First-principles data

Q: What does r2SCAN give for TiTa2W2B4C3 [P-6m2]?
A: The formation enthalpy is -0.62 eV atom⁻¹.

Q: What does PBEsol give for Sc3HfIrPt3BiSb3 [R3m, No. 160]?
A: The formation enthalpy is -1.04 eV atom⁻¹.

Q: What does r2SCAN give for the Mg2Mn2C3(20-1) surface [C2/m, No. 12]?
A: The work function is 3.41 eV.

Task: estimate the r2SCAN+rVV10 result for ZrSe4 [P-3m1, No. 164].
Answer: total magnetic moment per atom 0.00 μB/atom

Task: estimate the r2SCAN result for GaHfN2 [P63/mmc].
Answer: crystal density 7.44 g cm⁻³, decomposition energy ΔE_d (compound minus competing phases) 272 meV atom⁻¹ and cohesive energy of the solid 5.73 eV atom⁻¹

Q: What does r2SCAN give for CaMnGe [P4/nmm, No. 129]?
A: The largest atomic magnetic moment is 3.91 μ_B, the saturation magnetization is 0.00 T and the E(lowest non-FM order) − E(FM) is -322 meV per magnetic atom.
Experiment gives it an ordered moment of 3.34 μB (powder, for Mn, neutron diffraction).

Task: estimate the r2SCAN result for the Ca3Zn3Sc2S9(110) surface [C2/c, No. 15].
Answer: surface formation energy 0.45 J/m2

Task: estimate the r2SCAN result for PtRh3Te8 [P-3m1, No. 164] (remark: the crystal is unstable).
Answer: energy released in the reaction with solid sulfur 0.32 eV per S atom

Task: estimate the r2SCAN+U+rVV10 result for Mn2WO7 [C2/c].
Answer: largest atomic magnetic moment 2.57 μ_B, saturation magnetization 0.00 T and E(lowest non-FM order) − E(FM) -11 meV per magnetic atom

Q: What does HSE06 give for NaMn3AlO8 [R-3m, No. 166] (remark: the magnetic order is undecided)?
A: The largest atomic magnetic moment is 2.64 μ_B, the saturation magnetization is 0.66 T and the E(lowest non-FM order) − E(FM) is 0.0 meV per magnetic atom.

Q: What does r2SCAN give for SrTiNb2N5 [C2/m, No. 12]?
A: The total magnetic moment per atom is 0.00 μB/atom.

Q: What does r2SCAN give for CsSrBr3 [Pnma, No. 62]?
A: The crystal density is 3.72 g cm⁻³, the decomposition energy ΔE_d (compound minus competing phases) is -1 meV atom⁻¹ and the cohesive energy of the solid is 3.59 eV atom⁻¹.

Q: What does r2SCAN give for Y4C2SBrCl [P6_3mc, No. 186]?
A: The total magnetic moment per atom is 0.00 μB/atom.

Task: estimate the r2SCAN result for Ti2NbAl2 [Cmmm, No. 65].
Answer: total magnetic moment per atom 0.00 μB/atom

Q: What does r2SCAN+rVV10 give for Rh2O3 [Pbcn] (no spin)?
A: The formation enthalpy is -0.94 eV atom⁻¹.
When Rh2O3 (phase not stated) is measured, the formation enthalpy is -91.5 kcal/mol (298 K).

Q: What does r2SCAN give for MgNb2Si [I4/mcm, No. 140]?
A: The crystal density is 5.85 g cm⁻³, the decomposition energy ΔE_d (compound minus competing phases) is 379 meV atom⁻¹, the cohesive energy of the solid is 4.92 eV atom⁻¹ and the Fermi-level density of states is 0.71 per eV per atom.

Q: What does r2SCAN+rVV10 give for PrZrCl7 [P-1]?
A: The formation enthalpy is -2.37 eV atom⁻¹.

Task: estimate the r2SCAN+U result for AgMnFeO4 [P2/c, No. 13].
Answer: largest atomic magnetic moment 3.96 μ_B, saturation magnetization 0.00 T and E(lowest non-FM order) − E(FM) -24.2 meV per magnetic atom

Q: What does r2SCAN give for Na3SiB3O8 [P-4]?
A: The formation enthalpy is -2.48 eV atom⁻¹.

Q: What does r2SCAN+U give for In2CrO3 [P2_1/c, No. 14]?
A: The largest atomic magnetic moment is 2.38 μ_B and the E(lowest non-FM order) − E(FM) is -29 meV per magnetic atom.

Q: What does r2SCAN+rVV10 give for Al4As2Se3 [Cm, No. 8]?
A: The total magnetic moment per atom is 0.00 μB/atom.

Task: estimate the r2SCAN result for MgIn2Ga [P1, No. 1].
Answer: V/N 24.5 Å³/atom

Q: What does r2SCAN give for ZrMnAu2 [F-43m, No. 216]?
A: The computed band gap E_g is 0.00 eV.

Q: What does r2SCAN give for RuO2 [I4/m, No. 87]?
A: The V/N is 13.2 Å³/atom.
Measurements on RuO2 (P42/mnm) find a volume of 10.46 Å³/atom (diffraction).